Simulation summary

We ran HSEsol on BaSrMn2O6 [P63/mmc] (remark: not the ground state) and found that its computed energy gap is 2.40 eV.

When a sheet of WMoS4 is calculated with HSE06, the computed energy gap is 2.24 eV.

We ran PW91 on RuPd intermetallic [P4/mmm, tetragonal] and found that its computed energy gap is 0.00 eV.

We ran PBEsol on the strontium aluminum niobium oxide Sr₃AlNbO₇ [I4mm, tetragonal] and found that its computed energy gap is 0.18 eV.

When SiGe [R3m, rhombohedral] ((0001)-plane biaxial strain: +1%) is calculated with PBEsol, the computed energy gap is 0.26 eV. In the lab, Si0.5Ge0.5 (alloy, amorphous) shows an optical gap of 1.45 eV (film, hydrogenated a-Si,Ge:H, about 50 at.% Ge, glow discharge, Tauc plot).

We ran PBE on In4TeSe2S [Cm] and found that its computed energy gap is 0.37 eV.

When the calcium fluoride CaF₂ [P4₂/mnm, tetragonal] is calculated with GW (G0W0 from PBE), the computed energy gap is 10.27 eV. When CaF2 (Fm-3m) is measured, the band gap is 11.8 eV (indirect).

We ran vdW-DF on HgZnSTe [P3m1, trigonal] and found that its computed energy gap is 0.00 eV.

We ran WC on a nanosheet of Zn₂PBr and found that its computed energy gap is 0.64 eV.

We ran LDA on CuNi₃Sn₂Bi intermetallic [Cm, monoclinic] ([001] axis strained uniaxially by +2%) and found that its computed energy gap is 0.00 eV.

When the scandium niobium oxide ScNbO₄ [P4̄m2, tetragonal] (under 3 GPa) is calculated with GW (G0W0 from PBE) (remark: doubtful: the step to a band edge, which was taken from another method's bands, may not hold here), the computed energy gap is 3.00 eV. When ScNbO4 (P2/c) is measured, the optical gap is 4.8 eV (from a fit with excitons, not a Tauc plot, at room temperature, by diffuse reflectance, on a powder).

When Bi₃SbTe₆ [Pm, monoclinic] (uniaxially strained by +2.4% along [100], zero transverse strain) is calculated with HSE06, the computed energy gap is 0.67 eV.

When the sodium lithium niobium oxide NaLiNbO₂ [P3m1, trigonal] is calculated with revTPSS, the computed energy gap is 0.00 eV.

When B11 TiAg (under 1.5 GPa) is calculated with vdW-DF2, the computed energy gap is 0.00 eV.

We ran HSEsol on zinc-blende ZnS [F-43m] and found that its computed energy gap is 3.23 eV. In the lab, it shows a band gap of 3.68 eV (zincblende, 300 K).

When La₇Ni₃ intermetallic [P6₃mc, hexagonal] (under biaxial strain of +2% in the (101̄0) plane, other dimensions fixed) is calculated with PBE, the computed energy gap is 0.00 eV. When unstrained La7Ni3 (hexagonal, P63mc) is measured, the band gap is 0 eV (a metal, no gap).